First-principles data

With DFT-r2SCAN, we obtain for BaAg2SnS4 (space group I222) an E_f of -0.93 eV per atom.
With DFT-PBE, we obtain for SrHBr (strontium hydride bromide) (space group P63/mmc, #194) a volume of 22.7 Å3/atom. When SrHBr (P4/nmm) is measured, the volume is 21.99 Å³/atom (diffraction).
Calculations on KP5 (space group Imm2) with DFT-r2SCAN yield a net spin moment of 0.00 μ_B/atom.
Calculations on As2O3 (space group Fdd2) with r2SCAN+rVV10 yield a calculated minimum vertical gap between the valence and conduction bands of 4.20 eV. In the lab, As2O3 (monoclinic, P21/c) shows a band gap of 4.0 eV.
With r2SCAN+rVV10, we obtain for Mg6O5(OH)2 (space group R-3m, #166) a volume of 8.7 Å3/atom.
Calculations on BiCoO3 (bismuth cobaltite) (space group Pnma, #62) with r2SCAN+U yield a maximum magnetic moment on an individual atom of 2.90 Bohr magnetons, a magnetic polarization J of 0.00 T and a magnetic energy difference ΔE = E_other − EFM (lowest-energy other order) of -40 meV per magnetic atom. In the lab, BiCoO3 (tetragonal perovskite, P4mm) shows an ordered moment of 3.24 μB (for Co, 5 K, neutron powder diffraction).
With DFT-HSE06, we obtain for Ra7O4I6 (space group C2/m) a calculated electronic band gap of 2.74 eV.
Calculations on NiInF6 (space group C2, #5) (element: Li) with derived from the filling of voids (a learned potential's choice of filling) yield a Li insertion capacity of 91 mAh/g.